monoclinic Pt2 S1 Se5 Zr1 (Cm) by r2SCAN+D3(BJ) -> ΔE_f -0.82 eV atom⁻¹
InCuGa2Te4 (I-42m) by DFT-PBEsol -> cell volume per atom 30.6 Å³ per atom
TiAlB4 (P6/mmm), -3% biaxial strain in the (11-20) plane by PBEsol+DMFT -> largest paramagnetic-state d-shell local moment at long times 0.068 Bohr magnetons, instantaneous d-shell moment (maximum over sites) 1.558 Bohr magnetons, mass enhancement m*/m 1.058
hexagonal C3 Nb4 Sn1 (P63/mmc) by DFT-r2SCAN -> cell volume per atom 13.5 Å³ per atom
Cs4TaV3N8 (P-4m2) by DFT-r2SCAN -> cell volume per atom 19.0 Å³ per atom
B19 TiAu (Pmma) by MS2 -> density of states within about 0.2 eV of the Fermi energy 0.794 states/eV per atom, average electron speed at the Fermi level 3.477 10⁵ m/s, near-E_F spin polarization 10.71 %, maximum local spin moment 0.902 Bohr magnetons [experimental value: ordered moment = 0.15 μB (orthorhombic Pmma, for Ti, neutron diffraction)]
rhombohedral Co1 Mn3 Si2 V2 (R3m) by r2SCAN+rVV10 -> ΔE_f -0.49 eV atom⁻¹
MnAl2PbO6 (R3) by HISS (remark: not the ground state) -> net magnetization 0.30 μB/atom
tetragonal Ca2 Ga1 Li4 Zn3 (P-4m2), at the lattice parameters of Ca2Au4Zn3Ga by DFT-r2SCAN (remark: doubtful) -> density of states within about 0.2 eV of the Fermi energy 0.476 states/eV per atom
orthorhombic Al1 Ga5 N6 (Pmm2) by PET-OMat-S (machine-learned potential) -> cell volume per atom 11.6 Å³ per atom
MnBi2O6 (P-31m) by PBEsol+U -> net magnetization 0.37 μB/atom
tetragonal Al8 Au1 (I4/mmm), +1.5% biaxial (100) strain at constant perpendicular cell length by r2SCAN-L -> density of states within about 0.2 eV of the Fermi energy 0.335 states/eV per atom
monoclinic Mg6 Se1 Te5 (C2/m), under uniaxial strain of -1.2% in the [010] direction by DFT-HSE06 -> calculated energy band gap 1.09 eV
orthorhombic Co1 Fe1 Rh1 V1 (Pmmm) by DFT-PBEsol -> cell volume per atom 11.6 Å³ per atom
orthorhombic Ge1 Ni3 S4 (Pmm2) by DFT-HSE06 -> ΔE_f -0.25 eV atom⁻¹
orthorhombic Ga1 In1 P1 Sb1 (P2221), +3% (001) biaxial strain by SG4 -> strain energy per atom 11.63 meV per atom, mean in-plane stress (negative in compression) 2.287 GPa
YWN3 (Pmc21) by DFT-PBEsol -> cell parameter a 3.593 Å, b-axis length 5.896 Å, unit-cell parameter c 5.980 Å, theoretical density 8.252 g/cm^3, mean nearest-neighbour distance 1.948 Å
tetragonal ordered In0.2Sc0.8N (I4/m), -0.75% (001) biaxial strain by DFT-PBEsol -> CBM effective mass 0.54 m₀
Ru3Ir (Immm) by DFT-r2SCAN -> theoretical density 14.35 g/cm^3, mean nearest-neighbour distance 2.562 Å, cell parameter a 2.695 Å, b-axis length 4.510 Å, unit-cell parameter c 9.434 Å, mean first-shell distance at the Ru site 2.794 Å
TaMo2B2 (P4/mbm), +1.6% biaxial strain in the (001) plane by PET-OMat-S (machine-learned potential) -> strain energy per atom 9.052 meV per atom, mean in-plane stress (negative in compression) 7.232 GPa
tetragonal Ge1 Ta1 V1 (I4/mmm) by DFT-r2SCAN -> ΔE_f -0.42 eV atom⁻¹
tetragonal F1 Ge1 H5 Rb2 (I4mm) by DFT-PBEsol -> CBM effective mass 0.53 m₀
CsMg3ZnPAs2 (Pmm2) by r2SCAN+rVV10 (remark: doubtful: it includes the strain energy of another functional's geometry) -> ΔE_f -0.72 eV atom⁻¹
cubic Co1 Cu1 Rh1 Ta1 (F-43m) by DFT (LDA) -> cell volume per atom 12.8 Å³ per atom